crystal & space group & system & experiment & functional & remark & result \\
\hline
RbPbTe$_{2}$ & I4/mcm & - & - & LAK & - & DOS near E$_{F}$ (about ±0.2 eV) 0.366 states/eV per atom \\
ZnInPSe & R3m & - & - & BLYP & - & B$_{0}$ 46 GPa \\
SnY4S7 & P-3m1 & - & - & GLLB-SC & - & calculated bandgap energy 2.6 eV \\
Au$_{2}$CuAlTe$_{4}$ & Fmm2 & - & - & rev-vdW-DF2 & - & DOS near E$_{F}$ (about ±0.4 eV) 0.500 states/eV per atom \\
Cs$_{2}$MgPb & Cmcm & - & - & LDA & - & cell volume per atom 44 Å³/atom \\
HgZn$_{4}$S$_{2}$Te$_{3}$ & Cm & -0.75% biaxial strain parallel to (001) & - & GGA-PBEsol & - & electron band mass 0.08 m₀ \\
Sr$_{4}$SnS$_{5}$ & I4/m & - & - & GGA-PBEsol & - & cell volume per atom 26 Å³/atom \\
BaCaAg2Te2F2 & P4mm & - & - & evGW0@r2SCAN & - & calculated E$_{g}$ (direct) 2.537 eV \\
CuMoFe$_{2}$Pt$_{4}$ & P4/mmm & +1.5% biaxial strain parallel to (001) & - & CHGNet 0.3.0 (machine-learned potential) & - & total energy per atom referenced to zero strain 1.384 meV atom⁻¹; mean biaxial stress (tension positive) 0.907 GPa \\
K$_{2}$YBiS$_{4}$ & P2/m & - & - & r²SCAN & - & polycrystalline shear modulus in the Voigt-Reuss-Hill approximation 28.17 GPa; Young's modulus (Voigt–Reuss–Hill average) 69.97 GPa; Poisson's ratio (Hill) 0.242; longitudinal sound velocity v$_{l}$ (polycrystalline) 4.584 km s⁻¹; aggregate shear-wave velocity V$_{S}$ 2.675 km s⁻¹ \\
ordered In0.1Ga0.1Al0.8As0.4Sb0.6 & Pm & - & - & TPSS & - & median energy of optical transitions 3.807 eV \\
AlIn5P6 & P31m & - & - & HSE & - & calculated E$_{g}$ (direct) 1.851 eV \\
ε-indium sulfide & - & shear strain of +5.4% between the [11$\bar{2}$0] and [1$\bar{1}$00] directions & unstrained In2S3 (β, I41/amd): band gap = 2.0 eV (direct) & DD-RSH-CAM & - & calculated bandgap energy 1.4 eV \\
MoCoPt$_{2}$ & P4/mmm & - & - & r²SCAN & - & DOS near E$_{F}$ (about ±0.2 eV) 0.885 states/eV per atom; mean magnitude of the group velocity on the Fermi surface 3.376 10⁵ m/s; spin polarization P close to the Fermi level 25.11 %; highest spin moment of any atom 1.710 Bohr magnetons \\
CaGe$_{2}$O$_{5}$ & P$\bar{1}$ & +1% biaxial strain parallel to (010) & - & HSE & - & distance from Ca to its farthest first-shell neighbor 3.070 Å; out-of-plane strain ε$_{⊥}$ for the (010) orientation -0.549 % \\
LaY2Co4Ga2 & C2/m & +2.25% uniaxial strain along [001] & - & r²SCAN & - & DOS near E$_{F}$ (about ±0.2 eV) 0.649 states/eV per atom; spin polarization P close to the Fermi level -19.01 %; highest spin moment of any atom 1.537 Bohr magnetons \\
Zr4WN4 & I4/m & - & - & PET-OMAD-S (machine-learned potential) & - & cell volume per atom 12 Å³/atom \\
C$_{12}$H$_{10}$Cl$_{2}$HgN$_{2}$O$_{4}$ & P$\bar{1}$ & P = 0.5 GPa & C12H10Cl2HgN2O4 (P-1): a = 3.83, b = 6.563, c = 14.583 Å (single crystal, 298 K, single-crystal X-ray diffraction, on the paper's own axes) & HSE06+D3 & - & lattice parameter a 3.770 Å; b-axis lattice constant 6.405 Å; lattice parameter c 14.34 Å; density 2.542 g/cm^3; mean nearest-neighbour (NN) spacing 1.270 Å; shortest N–neighbor distance in the first coordination shell 1.325 Å \\
Ca$_{3}$Sc$_{2}$O$_{7}$ & I4/mmm & - & - & SCAN+rVV10 & doubtful: the average over energy may be far from the value at the Fermi level itself, and can even change the other way & DOS near E$_{F}$ (about ±0.4 eV) 0.828 states/eV per atom \\
Sr$_{2}$PtLi & R3m & - & - & HSE & - & DOS near E$_{F}$ (about ±0.2 eV) 0.562 states/eV per atom \\
LaAg$_{2}$AlPb & I4mm & I4mm ordered phase, 100% dissimilar pairs & - & GGA-PBEsol & doubtful & total energy with respect to the P4/mmm-ordered phase -24.06 meV atom⁻¹ \\
CaBiS2Br & C2/m & - & - & GGA-PBEsol & - & orientationally averaged effective hole mass (harmonic average) 2.322 m₀ \\
MoNi8 & I4/mmm & - & - & r²SCAN & doubtful: it includes the strain energy of another functional's geometry & formation energy 0.0 eV atom⁻¹ \\
ScCuO3 & R-3c & on the lattice of GdCuO3 & - & HSE & - & DOS near E$_{F}$ (about ±0.2 eV) 0.194 states/eV per atom \\